DFT results

| crystal | symmetry | system | method | remark | result | expt. |
|---|---|---|---|---|---|---|
| Sn$_2$Si$_4$CGe$_5$ | P1 | +3% shear strain between [001] and [010] | r²SCAN | - | E(ε) − E(0) 3.377 meV atom⁻¹; σ$_{shear}$ 1.703 GPa | - |
| aluminum orthotantalate (AlTaO$_4$) | P-4m2 | - | SevenNet-l3i5 (machine-learned potential) | - | volume 10.1 Å^3/atom | AlTaO4 (C2/m): volume 11.73 Å³/atom (diffraction) |
| BiCdS$_2$Cl | - | free-standing 2D crystal | GGA-PBEsol | - | CBM depth below vacuum 4.65 eV | - |
| ordered GaTe$_{0.5}$Se$_{0.5}$ | P-6m2 | at 4 GPa | PBE+D3(BJ) | - | cell length a 3.845 Å; lattice parameter c 15.38 Å; density ρ 5.834 g/cm^3; average nearest-neighbor distance 2.468 Å; shortest center-to-vertex distance in the Se coordination polyhedron 2.484 Å; largest Se–ligand distance in the first coordination shell 2.484 Å | - |
| MnCd$_3$Te$_4$ | Pmm2 | - | GGA-PBE | - | magnetization M 0.00 μ_B/atom | - |
| In$_2$Mn$_3$Re$_3$C$_2$ | P-4m2 | -4.5% biaxial strain in the (001) plane | GGA-PBEsol | not the ground state | volume 12.2 Å^3/atom | - |
| NiCoFe$_6$ | P4/mmm | - | WC | - | magnetization M 2.16 μ_B/atom | - |
| VCrS$_4$ | P-6m2 | +1.5% biaxial strain in the (0001) plane | LDA (VWN) | - | mean density of states in a window of roughly ±0.2 eV centred on E$_F$ 0.519 states/eV per atom; maximum atom-resolved spin moment 0.000 μB | - |